Computed values

compound	space group	case	functional	result	experiment
BaCaTi2O6	P4mm	-1% uniaxial strain along [110]	GGA-PBE	length of lattice vector a 3.876 angstrom; c lattice constant 8.750 angstrom; density 4.664 g/cm^3; average nearest-neighbor distance ⟨dNN⟩ 2.024 angstrom; shortest Ca nearest-neighbour distance 2.448 angstrom; distance from calcium to the furthest atom in its first coordination sphere 2.789 angstrom	-
CsFeRhF6	No. 74	-	PBE+U	length of lattice vector a 7.485 angstrom; lattice parameter b 7.485 angstrom; c lattice constant 10.83 angstrom	-
cubic WO3	-	uniaxial [111] strain of -3%	GGA-PBE	length of lattice vector a 3.813 angstrom; density 6.950 g/cm^3; average nearest-neighbor distance ⟨dNN⟩ 1.907 angstrom; shortest O nearest-neighbour distance 1.907 angstrom; distance from oxygen to the furthest atom in its first coordination sphere 1.907 angstrom; average Poisson strain 1.108 %	unstrained WO3 (P21/c): density = 7.16 g/cm³ (crystalline, approximate); unstrained WO3 (Pm-3m): a = 3.772 Å (powder)
Dy12Mn2Co3Pb	No. 71	-	GGA-PBE	length of lattice vector a 9.445 angstrom; lattice parameter b 9.591 angstrom; c lattice constant 9.771 angstrom	-